{"compound": "monoclinic CaMnB2O5", "space_group": "P21/c, No. 14", "method": "r2SCAN+U", "V/N [A^3/atom]": 10.9, "experimental value": "volume 10.90 Å³/atom (diffraction)"}
{"compound": "RbSc2Cl6", "space_group": "C2/m", "method": "r²SCAN", "V/N [A^3/atom]": 30.4}
{"compound": "cubic HgZn7In16O32", "space_group": "P-43m, No. 215", "method": "r2SCANh", "V/N [A^3/atom]": 12.8}
{"compound": "tetragonal Cu2Sn", "space_group": "P4/nmm, No. 129", "method": "r2SCAN+rVV10", "V/N [A^3/atom]": 15.5}
{"compound": "triclinic Be16Si16As16P15N", "space_group": "P1, No. 1", "method": "r2SCANh", "V/N [A^3/atom]": 17.3}
{"compound": "hexagonal La3PdCu5", "space_group": "P-62m, No. 189", "method": "r²SCAN", "V/N [A^3/atom]": 20.3}
{"compound": "monoclinic CdAu2SnSeS3", "space_group": "Cm, No. 8", "method": "r2SCAN+rVV10", "V/N [A^3/atom]": 24.4}
{"compound": "cubic V6IrAs", "space_group": "Pm-3, No. 200", "method": "r²SCAN", "V/N [A^3/atom]": 13.3}
{"compound": "Ca7MgZr12O32", "space_group": "Cm", "system": "no spin", "method": "r²SCAN", "V/N [A^3/atom]": 14.2}
{"compound": "Tl", "space_group": "Fm-3m", "method": "r²SCAN", "V/N [A^3/atom]": 29.8, "experimental value": "Tl (P63/mmc): volume 28.04 Å³/atom (5 K, diffraction)"}
{"compound": "rhombohedral Sr4MoO6", "space_group": "R-3c, No. 167", "method": "r2SCAN+rVV10", "V/N [A^3/atom]": 14.9}
{"compound": "YMoO3", "space_group": "Pnma", "method": "r2SCANh", "V/N [A^3/atom]": 12.1}
{"compound": "monoclinic Ba3Fe2O6", "space_group": "P21/c, No. 14", "method": "r²SCAN", "V/N [A^3/atom]": 18.8}
{"compound": "orthorhombic YAlC", "space_group": "Cmcm, No. 63", "method": "r²SCAN", "V/N [A^3/atom]": 16.4}
{"compound": "trigonal Hg4SeS3", "space_group": "P3121, No. 152", "method": "r²SCAN", "V/N [A^3/atom]": 26.1}
{"compound": "orthorhombic Rb2O2", "space_group": "Immm, No. 71", "system": "spin-restricted", "method": "r2SCAN+U", "V/N [A^3/atom]": 22.1}
{"compound": "trigonal Sr2Bi2Te5", "space_group": "P-3m1, No. 164", "method": "rev-vdW-DF2", "V/N [A^3/atom]": 35.9}
{"compound": "monoclinic TiTaMo", "space_group": "Cm, No. 8", "system": "spin-restricted", "method": "r²SCAN", "V/N [A^3/atom]": 16.7}
{"compound": "hexagonal Hf2GaN", "space_group": "P63/mmc, No. 194", "method": "r²SCAN", "V/N [A^3/atom]": 15.4}
{"compound": "cubic perovskite CsMgF3", "method": "r²SCAN", "V/N [A^3/atom]": 14.8}
{"compound": "orthorhombic Fe3TiO8", "space_group": "Immm, No. 71", "method": "r²SCAN", "V/N [A^3/atom]": 10.0}
{"compound": "rhombohedral CdGa4Sb4Se", "space_group": "R3m, No. 160", "method": "HSE06+D3", "V/N [A^3/atom]": 27.7}
{"compound": "orthorhombic AgInTeS", "space_group": "I212121, No. 24", "method": "r2SCAN+rVV10", "V/N [A^3/atom]": 28.4}
{"compound": "orthorhombic La3Ni6Zn5", "space_group": "Immm, No. 71", "method": "r²SCAN", "V/N [A^3/atom]": 16.9}
{"compound": "orthorhombic Cs2ZnSe2", "space_group": "Ibam, No. 72", "method": "r2SCAN+rVV10", "V/N [A^3/atom]": 34.9}
{"compound": "hexagonal UFe3B2", "space_group": "P6/mmm, No. 191", "method": "r²SCAN", "V/N [A^3/atom]": 10.9, "experimental value": "volume 11.04 Å³/atom (diffraction)"}
{"compound": "KNaCdO2", "space_group": "C2/m", "method": "r²SCAN", "V/N [A^3/atom]": 17.0}
{"compound": "LuRhGe2", "space_group": "Immm", "method": "r2SCAN+rVV10", "V/N [A^3/atom]": 18.0}
{"compound": "rhombohedral DyHfN2", "space_group": "R-3m, No. 166", "method": "r²SCAN", "V/N [A^3/atom]": 12.8}
{"compound": "TaMnGe", "space_group": "P-62m", "method": "r²SCAN", "V/N [A^3/atom]": 15.0}
{"compound": "cubic (SF6)7(TeF6)", "space_group": "Im-3m, No. 229", "method": "rev-vdW-DF2", "V/N [A^3/atom]": 15.1}
{"compound": "orthorhombic KNaSe", "space_group": "Pnma, No. 62", "method": "r2SCAN+rVV10", "V/N [A^3/atom]": 27.4, "experimental value": "volume 28.00 Å³/atom (diffraction)"}